Calculated properties

| formula | space group | system | lab value | method | remark | result |
|---|---|---|---|---|---|---|
| InAl4P5 | Imm2 | +2.25% shear strain between [100] and [001] | - | GW (G0W0 from r²SCAN) | - | calculated lowest direct bandgap 2.206 eV |
| V2W | I4/mmm | - | - | r²SCAN+rVV10 | - | density of states within about 0.2 eV of the Fermi energy 1.129 states/eV per atom; average band velocity magnitude at E_F 4.307 10⁵ m/s |
| PbSn2ZnSe4 | Cm | - | - | PBEsol | - | reciprocal of the direction-averaged inverse hole effective mass 0.270 m₀; G_VRH 15.43 GPa; aggregate Young's modulus Y (VRH) 39.83 GPa; max. Γ phonon freq. (computed cell) 220.0 cm⁻¹; Poisson's ratio (Hill) 0.291; longitudinal sound velocity v_l (polycrystalline) 2.856 km/s |
| CsGaC2S6 | R-3 | - | - | PBEsol | without LO-TO splitting | highest optical phonon frequency at Γ 901 cm⁻¹ |
| CsI2 | C2/m | biaxially strained by -1% in the (100) plane | - | r2SCAN | - | a-axis lattice constant 7.377 Å; unit-cell edge length b 7.300 Å; cell length c 12.70 Å; calculated density 3.894 g cm⁻³; average nearest-neighbor distance 3.334 Å; min. Cs–1NN distance 3.831 Å |
| Pt8B3C | P4/mmm | - | - | r2SCAN | - | density of states within about 0.4 eV of the Fermi energy 0.312 states/eV per atom |
| BiGaO2S | P4mm | - | - | BEEF-vdW | - | E_form -1.26 eV atom⁻¹ |
| LaCd3Al2 | P6/mmm | - | - | HSE12s+SOC | - | calculated bandgap energy 0.00 eV |
| Ca2CuO3 | Immm | - | - | PBEsol+DMFT | - | maximum long-time d-shell magnetic moment in the paramagnetic phase 0.750 Bohr magnetons; max. instantaneous d moment 0.905 Bohr magnetons |
| WMoRhRu | Pmmm | - | - | PBEsol | - | mean atomic volume 14.4 Å^3/atom |
| CsAuTe3 | C2/c | - | - | PBEsol | doubtful | mean electronic dielectric constant ε_∞ 16.73; zero-frequency electronic refractive index (directional average) 4.090 |
| TaGa2Al3 | P-4m2 | - | - | r2SCAN | - | mean atomic volume 16.7 Å^3/atom |
| AlB2-type NbB2 | P6/mmm | - | formation enthalpy -198 kJ/mol (298 K, calorimetry) | HSE06 | doubtful: it includes the strain energy of another functional's geometry | E_form -0.81 eV atom⁻¹ |
| Zr2TiMnAl3 | P6mm | - | - | r2SCAN | doubtful | total magnetic moment per atom 0.30 μB/atom |
| Al2Ga2TeSe2S | Pm | - | - | rVV10 | - | conduction-band effective mass 0.26 m₀ |
| Zr2TaRu6In3 | Cmmm | - | - | HSE06 | - | incompressibility 204 GPa |
| YAP (YAlO3) | - | -1.2% uniaxial deformation along [100] | unstrained YAlO3 (P63/mmc): volume 12.34 Å³/atom (diffraction) | PBEsol | - | mean atomic volume 10.1 Å^3/atom |
| YAgAs | P6_3/mmc | lattice fixed to that of YPdAs | - | PBEsol | - | density of states within about 0.2 eV of the Fermi energy 0.567 states/eV per atom; Drude ħω_p (rms average over x, y and z) 3.936 eV; in-plane Drude plasma frequency 3.543 eV; c-axis unscreened plasma energy 4.624 eV; bulk resistivity × MFP, directional mean 14.83 10⁻¹⁶ Ω m²; resistivity–mean free path product in the basal plane 19.51 10⁻¹⁶ Ω m² |
| SrPb4Se5 | Immm | - | - | r2SCAN | - | mean atomic volume 29.8 Å^3/atom |
| In3AlAs2Sb2 | Pmm2 | +2% uniaxial deformation along [010] | - | SCAN | - | calculated bandgap energy 0.00 eV |
| CaBiAsO6 | P312 | biaxially strained by -0.5% in the (11-20) plane | - | PBEsol | - | calculated lowest direct bandgap 1.924 eV |
| Sr2Mg3O5 | Immm | - | - | HISS | - | conduction-band effective mass 0.51 m₀ |
| AuAg3 | I4/mmm | - | - | MACE-MPA-0 (machine-learned potential) | - | lowest zone-center optical phonon frequency (negative if imaginary) 83.54 cm⁻¹ |
| Ti3PtZn2 | P4mm | - | - | PET-OMat-S (machine-learned potential) | - | E_form -0.41 eV atom⁻¹ |
| wurtzite BeO | - | - | shear modulus 161.8 GPa (polycrystal, 298 K), Young's modulus 386 GPa (298 K), C11 470 GPa (bromellite, 298 K), C12 126.5 GPa (wurtzite, single crystal, 298 K, adiabatic), C13 88.5 GPa (wurtzite, 298 K, ultrasonic), C33 494 GPa (bromellite, 298 K) | r2SCAN | - | G_VRH 164.4 GPa; aggregate Young's modulus Y (VRH) 395.3 GPa; elastic tensor component C11 454.5 GPa; elastic tensor component C12 122.5 GPa; elastic tensor component C13 85.48 GPa; elastic tensor component C33 494.0 GPa |
| MgV2Cl6 | C2/m | - | - | HSE06+D3(BJ) | not the ground state | E_form -1.95 eV atom⁻¹ |
| LaSb2O4Cl | P4/mmm | - | - | r2SCAN | - | E_form -2.18 eV atom⁻¹ |
| Ti2Nb2Ru | R-3m | - | - | PBEsol | doubtful: the cell and its end members may not have kept one structure | alloy formation enthalpy from the R-3m parent compounds Ti4Ru and Nb4Ru 46.90 meV atom⁻¹ |
| MoGe | P4/nmm | - | - | HSE06 | - | density of states within about 0.2 eV of the Fermi energy 0.201 states/eV per atom; average band velocity magnitude at E_F 5.268 10⁵ m/s |
| Ir3Au | R-3m | biaxially strained by +2% in the (0001) plane | - | r2SCAN | - | density of states within about 0.2 eV of the Fermi energy 0.897 states/eV per atom; average band velocity magnitude at E_F 5.357 10⁵ m/s; strain-induced change in total energy 21.66 meV atom⁻¹; mean in-plane stress (negative in compression) 10.95 GPa |
| Ta2NbSi2 | P4/mbm | - | - | r2SCAN | - | calculated density 10.79 g cm⁻³; average nearest-neighbor distance 2.534 Å; a-axis lattice constant 6.699 Å; cell length c 3.503 Å; ⟨d_NN⟩ (Nb site, 4-fold coordination) 2.637 Å |
| Pb2CdS2Se | Cm | +3% equibiaxial strain in (001), other strain components zero | - | PBEsol | doubtful | mean electronic dielectric constant ε_∞ 12.59; zero-frequency electronic refractive index (directional average) 3.548 |